Calculated properties

We ran r2SCAN+rVV10 on CaPbHfTiO6 (I-4) (+2% biaxial strain in the (110) plane) and found that its calculated band gap is 2.85 eV.

We ran r2SCANh on LuSc3Ga2Al2O12 (No. 146) (uniaxial strain ∥ [0001]: -1.2%) and found that its calculated band gap is 5.97 eV.

When ordered MoSe0.25Te1.75 (No. 6) is calculated with HSE06 hybrid DFT, the calculated band gap is 1.09 eV.

When TaWAs2 (Pmm2) is calculated with optB88-vdW, the calculated band gap is 0.00 eV.

Experiment gives SrTiO3 (perovskite, Pm-3m) at ambient pressure a band gap of 3.3 eV. We ran GW (G₀W₀@PBE) on cubic SrTiO3 (at p = 2 GPa) and found that its calculated band gap is 3.34 eV.

We ran DFT (PBEsol) on CdSnSb2 (R3m) (-4.5% biaxial strain in the (0001) plane, other dimensions held) and found that its calculated band gap is 0.00 eV.

Experiment gives unstrained BN (h-BN, P63/mmc) a band gap of 5.97 eV (approximate). When hexagonal BN (uniaxial strain ∥ [1-100]: +1.5%) is calculated with GFN1-xTB (tight binding), the calculated band gap is 3.31 eV.

We ran DFT-LDA on MoWN2 (P-3m1) (-1.2% uniaxial strain along [0001]) and found that its calculated band gap is 0.00 eV.

When SrAl2TiO6 (R32) is calculated with DFT (PBEsol), the calculated band gap is 1.98 eV.

When Ag2AlGaTe4 (silver aluminum gallium telluride) (No. 82) is calculated with HSE06@PBE, the calculated band gap is 1.50 eV.

We ran PBE+D3(BJ) on TiSnS4 (Cm) (-2% biaxial strain in the (100) plane) and found that its calculated band gap is 0.00 eV.

We ran HSE06@PBE on BeZnS2 (beryllium zinc sulfide) (No. 156) and found that its calculated band gap is 4.22 eV.

We ran r2SCAN meta-GGA on Pb6SSe5 (No. 10) and found that its calculated band gap is 0.71 eV.

We ran AM05 on Ca2TiZrO6 (P4/mmm) and found that its calculated band gap is 2.34 eV.

We ran r2SCAN+rVV10 on a sheet of MoSSe (-1.5% uniaxial strain in its plane, at right angles to a shortest lattice vector) and found that its calculated band gap is 1.86 eV.

As measured, CdSnO3 (Pnma) has a band gap of 3.0 eV (powder). When CdSnO3 (cadmium tin oxide) (No. 155) is calculated with HSE06+D3(BJ), the calculated band gap is 2.06 eV.